First-principles data

- B2 quicklime: PBE0 calculated bandgap energy 5.2 eV [experimental value: CaO (Fm-3m): band gap 7.0 eV]
- Sr<sub>2</sub>ZnSi<sub>3</sub> (space group Imm2): DFT (r2SCAN) calculated bandgap energy 0.0 eV
- HgGa<sub>4</sub>Sb<sub>4</sub>Te (space group R3m): hybrid DFT (HSE06) calculated bandgap energy 0.5 eV
- calcium pyrovanadate (space group P-1): hybrid DFT (HSE06) calculated bandgap energy 4.5 eV [experimental value: band gap 2.67 eV (powder, UV-visible absorption edge)]